As measured, Sm (R-3m) has a volume of 33.12 Å³/atom (diffraction). With PBE+D3, we obtain for α-Sm a volume of 32.2 Å³/atom. Calculations on zincochromite (ZnCr2O4) with AM05 (remark: in its own antiferromagnetic order) yield a magnetic moment of 0.00 μB/atom.